Simulation summary

At the PBE+rVV10L level, C2 Hf1 Nb1 (No. 123) shows a volume of 11.9 Å³ per atom.
As measured, In1 P1 (F-43m) has a volume of 25.41 Å³/atom (diffraction). At the PET-MAD-S 1.6 (machine-learned potential) level, In1 P1 (No. 166) shows a volume of 25.8 Å³ per atom.
At the MACE-MPA-0 (machine-learned potential) level, SnSi7Ge8 (Cm) shows a volume of 22.5 Å³ per atom.
According to DFT (LDA), Nb1 P2 Ta1 (No. 7) (+1.5% biaxial strain in the (001) plane) has an energy relative to the unstrained cell of 8.908 meV/atom and a mean in-plane stress, positive in tension of 6.313 GPa.
According to PBE+U, Al1 Gd2 Ge2 (No. 15) has an energy of formation of -0.71 eV per atom.
At the DFT-PBEsol level, Mn3InC (Pm-3m) (spins alternating (111) planes) shows a density of states within about 0.4 eV of the Fermi level of 0.897 states/eV per atom, a largest spin moment on one atom of 1.624 μB and an energy relative to the ferromagnetic start of 12.40 meV per Mn atom.
At the GFN1-xTB (tight binding) level, Ge3 Si1 (No. 8) (-1.5% biaxial strain in the (001) plane) shows an energy relative to the unstrained cell of 4.255 meV/atom and a mean in-plane stress, positive in tension of -1.942 GPa.
According to PET-OMat-S (machine-learned potential), C1 N1 Ti1 V1 (No. 160) (+2% uniaxial strain along [1-100], other dimensions held) has an energy relative to the unstrained cell of 5.136 meV/atom and a uniaxial stress, positive in tension of 8.786 GPa.
According to MACE-MPA-0 (machine-learned potential), As1 Cl2 Cs1 Sr2 (No. 187) has a shear modulus (Hill average) of 9.95 GPa, a Young's modulus (Hill average) of 25.33 GPa, an elastic constant C11 of 39.70 GPa, an elastic constant C12 of 18.82 GPa, an elastic constant C13 of 6.40 GPa and an elastic constant C33 of 30.11 GPa.
At the DFT-PBE level, As1 Cu3 P1 (No. 187) (at 2 GPa) shows a calculated band gap of 0.00 eV.
According to PET-OMat-S (machine-learned potential), Al1 Bi3 Sc2 (No. 187) (remark: doubtful: it relaxed to a cell whose proportions differ from the given one's by over 8%) has an energy of formation of -0.25 eV per atom.
According to PET-OMAD-S+D3(BJ) (machine-learned potential), N2 Si1 Zn1 (No. 156) has an energy of formation of -0.69 eV per atom.
At the DFT-r2SCAN level, O8 Si1 Ti3 (No. 5) (remark: doubtful) shows a mean electron mass of 1.53 electron masses.
According to revPBE, Nb1 O9 Ru2 Sr3 (No. 65) has a net moment of 0.20 μB per atom.
According to MACE-MPA-0 (machine-learned potential), Pb3 S2 Se3 Sn2 (No. 160) (-1.5% biaxial strain in the (001) plane) has an energy relative to the unstrained cell of 3.003 meV/atom and a mean in-plane stress, positive in tension of -0.859 GPa.
According to GLLB-SC, Ge6 Si5 Sn1 (No. 6) (-1.6% uniaxial strain along [100]) has a hole mass (harmonic mean over directions) of 0.163 m_e.
Experimentally, unstrained Pb2 Pd1 (I4/mcm) has a = 6.859, c = 5.838 Å. At the DFT-r2SCAN level, Pb2 Pd1 (No. 140) (-0.5% biaxial strain in the (001) plane) shows a lattice constant a of 6.910 Å, a lattice constant c of 5.928 Å, a density of 12.22 g/cm³, a mean distance to the nearest neighbour of 2.974 Å, a shortest distance from Pd to its first shell of neighbours of 2.964 Å and a longest distance from Pd to its first shell of neighbours of 2.979 Å.
At the DFT-PBEsol level, Mo1 P1 Ti1 (No. 31) (-1.2% biaxial strain in the (001) plane) shows a volume of 13.8 Å³ per atom.
At the DFT-PBEsol level, S1 Se1 Zn2 (No. 156) (+1.5% uniaxial strain along [11-20]) shows a calculated smallest direct gap of 1.324 eV.
According to DFT-PBE, Ba2 O3 Sr1 (No. 164) has a shear modulus (Hill average) of 41.42 GPa, a Young's modulus (Hill average) of 104.4 GPa, an elastic constant C11 of 125.2 GPa, an elastic constant C12 of 45.38 GPa and an elastic constant C13 of 45.39 GPa.
At the DFT-r2SCAN level, Au3 Fe2 (No. 139) (remark: doubtful: it includes the strain energy of another functional's geometry) shows an energy of formation of 0.07 eV per atom.
At the GFN1-xTB (tight binding) level, As1 Ga3 P2 (No. 44) shows a shear modulus (Hill average) of 35.93 GPa and a Young's modulus (Hill average) of 91.01 GPa.
According to DFT-PBEsol, Sn3SSeTe (I4mm) (+2% biaxial strain in the (100) plane, other dimensions held) has an energy relative to the unstrained cell of 5.741 meV/atom and a mean in-plane stress, positive in tension of 1.643 GPa.
According to SevenNet-l3i5 (machine-learned potential), Co3Pt (Pm-3m) has a bulk modulus of 206 GPa.